DFT results

We ran CHGNet 0.3.0 (machine-learned potential) on intermetallic Mg6CuSn [No. 38] (+3% equibiaxial strain in (001), other strain components zero) and found that its strain-induced change in total energy is 8.588 meV atom⁻¹ and its mean biaxial stress (tension positive) is 2.078 GPa.

We ran GGA-PBE on TiSi (titanium silicide) [No. 65] (uniaxial strain ε = -2% along [100]) (remark: without LO-TO splitting) and found that its highest optical phonon frequency at Γ is 352 cm^-1.

When intermetallic Au2PdIn [No. 156] is calculated with GGA-PBE, the electronic DOS in a window of about ±0.2 eV centered on the Fermi energy is 0.357 states/eV per atom.

We ran r²SCAN on intermetallic Ta2W2Mo3 [No. 12] (-1.6% equibiaxial strain in (001)) and found that its atomic volume is 16.1 Å³ per atom.

We ran r²SCAN on Sc2InAlO6 [R3] and found that its second-order elastic constant C33 is 282.3 GPa, its second-order elastic constant C44 is 86.72 GPa, its Poisson's ratio (Voigt–Reuss–Hill average) is 0.306, its isotropic aggregate VP is 7.997 km/s, its polycrystalline transverse sound velocity is 4.229 km/s and its Debye characteristic temperature from elastic data is 631.3 K.

We ran GGA-PBEsol on CdZn3Te4 (cadmium zinc telluride) [No. 215] (remark: doubtful) and found that its average high-frequency dielectric constant is 9.264 and its directionally averaged long-wavelength refractive index is 3.044.

When KBiMnO4 [Pna21] is calculated with PBE+U, the net spin moment is 0.43 μ_B/atom.

We ran PET-MAD-S 1.6 (machine-learned potential) on Mg3In3Si2 (magnesium indium silicide) [No. 6] and found that its bulk modulus is 35 GPa.

When Sb4PO4Cl [No. 12] is calculated with DFT-LDA, the enthalpy of formation is -0.95 eV/atom.

When Cd3ZnSe2Te2 [Cm] (-3% uniaxial strain along [001]) is calculated with GLLB-SC, the hole effective mass (harmonic mean over directions) is 0.221 m0.

We ran rigid-ion Morse (force field) on SnSi3O8 [C2/m] (-3% biaxial strain in the (010) plane) and found that its atomic volume is 8.9 Å³ per atom.

When Nb2CoAlS2 (niobium cobalt aluminum sulfide) [No. 6] (uniaxial strain ε = -1.5% along [100]) is calculated with GGA-PBE, the electronic DOS in a window of about ±0.2 eV centered on the Fermi energy is 0.376 states/eV per atom, the strain-induced change in total energy is 2.673 meV atom⁻¹ and the uniaxial tensile stress (negative in compression) is -3.697 GPa.

When LaP5 (lanthanum phosphide) [No. 11] is calculated with GGA-PBE (remark: doubtful: this method may have relaxed the cell to another structure than the given one), the theoretical Eg is 0.00 eV.

When intermetallic Co2Ni3Cu2 [No. 8] is calculated with EAM (force field), the GH is 72.41 GPa, the E_VRH is 188.3 GPa, the Poisson's ratio (Voigt–Reuss–Hill average) is 0.300, the isotropic aggregate VP is 5.336 km/s, the polycrystalline transverse sound velocity is 2.852 km/s and the Debye characteristic temperature from elastic data is 423.6 K.

We ran LAK on 1T-HfS2 [P-3m1] (+3.38% shear strain between [1-100] and [0001]) and found that its hole effective mass (harmonic mean over directions) is 0.665 m0.

We ran rev-vdW-DF2 on TiSn2S3Se3 [No. 156] (-2.4% equibiaxial strain in (0001)) and found that its electronic DOS in a window of about ±0.2 eV centered on the Fermi energy is 0.104 states/eV per atom, its strain-induced change in total energy is 12.49 meV atom⁻¹ and its mean biaxial stress (tension positive) is -3.600 GPa.

We ran GGA-PBEsol on KLiNb2O6 [R3m] (-1.6% biaxial strain in the (0001) plane) (remark: doubtful) and found that its hole effective mass (harmonic mean over directions) is 1.967 m0.

We ran GGA-PBE on Al4As3P [No. 215] and found that its unit-cell parameter a is 5.674 Å, its calculated density is 3.305 g cm⁻³ and its average nearest-neighbor distance ⟨dNN⟩ is 2.434 Å.

When sudovikovite (PtSe2) is calculated with rev-vdW-DF2, the calculated density is 9.504 g cm⁻³, the average nearest-neighbor distance ⟨dNN⟩ is 2.539 Å, the unit-cell parameter a is 3.784 Å, the unit cell dimension c is 4.973 Å and the average distance from the Pt site to its 6 nearest neighbors is 2.539 Å. In the lab, it shows a density of 9.53 g/cm³ and a = 3.724, c = 5.062 Å (trigonal, C6).

We ran GGA-PBE on TiO2 (titanium oxide) [No. 154] (at the lattice parameters of GeO2) and found that its lowest zone-centre optic mode frequency (negative when imaginary) is 112.3 cm^-1, its average high-frequency dielectric constant is 4.319, its directionally averaged long-wavelength refractive index is 2.078 and its birefringence Δn (ne − no) is 0.091. As measured, unstrained TiO2 (phase not stated) has a refractive index of 2.72 (powder, at 589 nm, pigment). As measured, unstrained TiO2 (rutile, P42/mnm) has an electronic permittivity of 7.33 (low temperature) and a size of the birefringence of 0.28 (single crystal, synthetic).

We ran GGA-PBEsol on TaN (tantalum nitride) [No. 194] and found that its atomic volume is 10.6 Å³ per atom. In experiments on it, the volume is 9.89 Å³/atom (diffraction).

When intermetallic CoFe [No. 221] is calculated with AM05, the Debye characteristic temperature from elastic data is 525.4 K.

When InGa7Se8 [P3m1] is calculated with PBE+D3(BJ), the enthalpy of formation is -0.54 eV/atom.

We ran PET-OMat-S (machine-learned potential) on VSiC2 [No. 186] (remark: without LO-TO splitting) and found that its highest optical phonon frequency at Γ is 759 cm^-1.

When PbI4 (lead iodide) [No. 215] is calculated with DFT-LDA (remark: without LO-TO splitting), the highest optical phonon frequency at Γ is 137 cm^-1.

We ran vdW-DF-cx+U on La2MnSnO6 (lanthanum manganese tin oxide) [No. 12] (uniaxial strain ε = +2% along [100]) and found that its net spin moment is 0.50 μ_B/atom.

We ran r²SCAN on In2GeSiO7 [No. 8] (+1.5% equibiaxial strain in (001)) and found that its longest O bond length in the first coordination shell is 1.753 Å and its relative change in the (001) interplanar spacing is -1.579 %.

We ran GGA-PBEsol on TaNbSb2 [Imm2] (-0.8% biaxial strain in the (100) plane) and found that its unit-cell parameter a is 3.717 Å, its lattice parameter b is 3.675 Å, its unit cell dimension c is 11.99 Å, its calculated density is 10.49 g cm⁻³, its average nearest-neighbor distance ⟨dNN⟩ is 2.764 Å and its shortest Nb nearest-neighbour distance is 2.763 Å.

When Zr2N2O [No. 139] is calculated with GGA-PBEsol, the bulk modulus is 157 GPa.

We ran PBE+U+D3 on AuCu3OS [No. 160] (remark: doubtful: it relaxed to a cell whose proportions differ from the given one's by over 8%) and found that its hole effective mass (harmonic mean over directions) is 0.501 m0, its GH is 4.73 GPa, its E_VRH is 13.92 GPa, its second-order elastic constant C11 is 116.6 GPa and its second-order elastic constant C12 is 108.1 GPa.

We ran MACE-MPA-0 (machine-learned potential) on PbZnS2 (lead zinc sulfide) [No. 166] and found that its atomic volume is 21.3 Å³ per atom.

When Sc4In3N7 (scandium indium nitride) [No. 166] (R-3m ordering, 43% unlike pairs) is calculated with vdW-DF, the ΔE relative to the R-3m ordered structure (29% unlike pairs) is 7.122 meV atom⁻¹.